Computed values

the lithium magnesium chromium oxide LiMgCr3O7 in P2_1/m, monoclinic was studied in PBE+U, where its lattice parameter a equals 7.546 Å, its length of lattice vector b equals 3.832 Å, its cell length c equals 9.132 Å and its angle β between the conventional lattice vectors a and c equals 99.20 deg.
Within LDA, SrTiO2Se in Pmm2 (at 2.5 GPa) is found to have a lattice parameter a of 3.808 Å, a length of lattice vector b of 4.772 Å, a cell length c of 4.425 Å, a mass per unit volume of 5.089 g/cc, an average nearest-neighbour interatomic distance of 2.146 Å and a d_min(O–first shell) of 1.725 Å.
Within PBE, magnesium tin nitride in R3m, rhombohedral is found to have a lattice parameter a of 3.439 Å, a cell length c of 16.97 Å, a mass per unit volume of 4.902 g/cc, an average nearest-neighbour interatomic distance of 2.066 Å, a d_min(Sn–first shell) of 2.010 Å and a maximum first-shell bond length around tin of 2.161 Å.
the cesium zinc zirconium fluoride Cs2Zn3ZrF12 in R-3m, rhombohedral (biaxial ε_∥ = +3.6%, (0001) plane) was studied in r2SCAN, where its lattice parameter a equals 7.663 Å, its mass per unit volume equals 4.071 g/cc, its average nearest-neighbour interatomic distance equals 2.152 Å and its d_min(Zn–first shell) equals 2.025 Å.
Cu2ZnHfSe4 in I-4 (-2% uniaxial strain along [001]) was studied in PBEsol, where its lattice parameter a equals 5.671 Å, its cell length c equals 11.12 Å, its mass per unit volume equals 6.381 g/cc, its average nearest-neighbour interatomic distance equals 2.419 Å, its d_min(Se–first shell) equals 2.397 Å and its maximum first-shell bond length around selenium equals 2.522 Å.
Measurements on unstrained InPS4 (tetragonal, I-4) find a = 5.59 Å and a density of 3.16 g/cm³. InPS4 in I-4 (-1% biaxial strain in the (001) plane) was studied in PBE, where its lattice parameter a equals 5.790 Å, its cell length c equals 9.239 Å, its mass per unit volume equals 2.938 g/cc, its average nearest-neighbour interatomic distance equals 2.137 Å, its d_min(S–first shell) equals 2.059 Å and its maximum first-shell bond length around sulfur equals 2.059 Å.
In experiments on unstrained HfBaSi3O9 (P-6c2), a = 6.773, c = 10.005 Å (diffraction). Within r2SCAN, HfBaSi3O9 in P-6c2, hexagonal (biaxial ε_∥ = +1.6%, (0001) plane) is found to have a lattice parameter a of 6.872 Å, a cell length c of 9.884 Å, a mass per unit volume of 4.470 g/cc, an average nearest-neighbour interatomic distance of 1.739 Å, a d_min(Ba–first shell) of 2.823 Å and a maximum first-shell bond length around barium of 2.823 Å.
ordered W0.5Mo0.5N in Imm2, orthorhombic was studied in PBE, where its lattice parameter a equals 2.871 Å, its length of lattice vector b equals 5.749 Å, its cell length c equals 4.972 Å, its mass per unit volume equals 12.46 g/cc, its average nearest-neighbour interatomic distance equals 2.172 Å and its d_min(W–first shell) equals 2.174 Å.
the tungsten manganese cobalt phosphide WMnCo2P2 in Pmn2_1, orthorhombic (biaxial ε_∥ = +2%, (100) plane) was studied in PBEsol, where its lattice parameter a equals 3.459 Å, its length of lattice vector b equals 5.915 Å, its cell length c equals 6.798 Å, its mass per unit volume equals 9.995 g/cc, its average nearest-neighbour interatomic distance equals 2.290 Å and its d_min(Co–first shell) equals 2.202 Å.
As measured, unstrained YCoGa5 (HoCoGa5-type tetragonal, P4/mmm) has a = 4.213, c = 6.793 Å (single crystal, 296 K, single-crystal X-ray diffraction). Within PBE, YCoGa5 intermetallic in P4/mmm, tetragonal (biaxial ε_∥ = +3%, (001) plane) is found to have a lattice parameter a of 4.354 Å, a cell length c of 6.718 Å, a mass per unit volume of 6.472 g/cc, an average nearest-neighbour interatomic distance of 2.663 Å, a d_min(Co–first shell) of 2.522 Å and a maximum first-shell bond length around cobalt of 2.522 Å.
ZrHf3O8 in Cmmm was studied in PBE, where its lattice parameter a equals 6.888 Å, its length of lattice vector b equals 6.895 Å, its cell length c equals 6.479 Å, its mass per unit volume equals 8.145 g/cc, its average nearest-neighbour interatomic distance equals 2.099 Å and its d_min(O–first shell) equals 2.095 Å.
Within PBEsol, ordered CdSe0.75S0.25 in Pm-3m, cubic is found to have a lattice parameter a of 5.567 Å, a mass per unit volume of 6.917 g/cc, an average nearest-neighbour interatomic distance of 2.783 Å, a d_min(Cd–first shell) of 2.783 Å and a maximum first-shell bond length around cadmium of 2.783 Å.